Simulation summary

Compound & Symmetry & System & Method & Remark & Volume [Å³ per atom] & experiment \\
\hline
InGaAlP$_3$ & Imm2 & +1.5% biaxial strain in the (001) plane & GFN1-xTB (tight binding) & - & 23.4 & - \\
cubic TiS$_2$ & Fd$\bar{3}$m & - & PBEsol & - & 18.5 & TiS2 (C2/m): volume = 39.12 Å³/atom (diffraction) \\
PbSnO$_3$ & P4mm & - & r2SCAN & doubtful & 13.7 & PbSnO3 (Fd-3m): volume = 15.39 Å³/atom (diffraction) \\
cubic LuH$_2$ & - & - & vdW-DF-cx & - & 10.2 & volume = 10.62 Å³/atom (diffraction) \\
cubic SrTiO3 & Pm-3m & -0.5% biaxial strain in the (001) plane & PBE & - & 12.2 & unstrained SrTiO3 (Pm-3m): volume = 11.91 Å³/atom (diffraction) \\
SrAu$_2$ & P6/mmm & - & PBE+D3(BJ) & - & 24.9 & SrAu2 (Imma): volume = 24.15 Å³/atom (diffraction) \\
Sn$_2$HgSeTe$_2$ & P$\bar{3}$m1 & - & PET-OMAD-S (machine-learned potential) & - & 27.9 & - \\
Al4TiC4 & P-3m1 & - & PBE & - & 11.3 & - \\
Sc2ZnSe4 & Fd-3m & - & PBE & - & 24.2 & - \\
SnGe & P63mc & - & PET-OMAD-S (machine-learned potential) & - & 28.5 & - \\
A-type Sc$_2$O$_3$ & - & - & rigid-ion Morse (force field) & - & 11.7 & Sc2O3 (Ia-3): volume = 11.89 Å³/atom (296 K, diffraction) \\
BaMg3Al2Nb2O12 & I4mm & - & r2SCAN & - & 12.9 & - \\